Crystal & Space group & System & Functional & Remark & V/N [A^3/atom] & measured \\
\hline
CdInGaGeN$_4$ & I-4 & - & DFT (PBEsol) & - & 13.1 & - \\
Ga3B5N6Sb2 & Pm & at 7.5 GPa & r2SCAN meta-GGA & - & 11.7 & - \\
Ge3STe2 & Cm & - & N12 & - & 25.0 & - \\
PdNiSn & P-62m & - & r2SCAN+rVV10 & - & 15.3 & - \\
Pt$_2$VTeSe$_5$ & Cm & - & DFT (PBEsol) & - & 20.7 & - \\
CoFe$_7$ & Fm-3m & - & MS1 & doubtful: the run may have ended in a false, metastable or unconverged electronic or spin state & 11.0 & - \\
CrRh & Amm2 & - & r2SCAN meta-GGA & - & 12.7 & - \\
Rb$_2$K$_2$AgAuP$_2$ & Pm & - & HSE06 hybrid DFT & - & 30.2 & - \\
Cu$_2$NiSn & R3m & at 5 GPa & DFT (PBEsol) & - & 12.9 & Cu2NiSn (Fm-3m) at ambient pressure: volume 13.26 Å³/atom (diffraction) \\
MgCu$_2$GeTe$_4$ & Amm2 & - & r2SCAN meta-GGA & - & 28.7 & - \\
Ba$_3$Mg$_3$In$_2$Ga & P-62m & - & DFT (PBEsol) & - & 31.1 & - \\
In3AlN3As & Pm & +2.4% biaxial strain in the (100) plane & r2SCAN meta-GGA & - & 17.5 & - \\
LaCoAl$_6$ & P4/mmm & - & HSE06 hybrid DFT & - & 18.4 & - \\
CoCu & Cmmm & at 2 GPa & MACE-MPA-0 (machine-learned potential) & - & 11.4 & - \\
Sn3Si2 & R-3m & at 2 GPa & optPBE-vdW & - & 28.8 & - \\
TiSn$_2$NbSe$_8$ & P3m1 & - & r2SCAN+rVV10 & - & 24.3 & - \\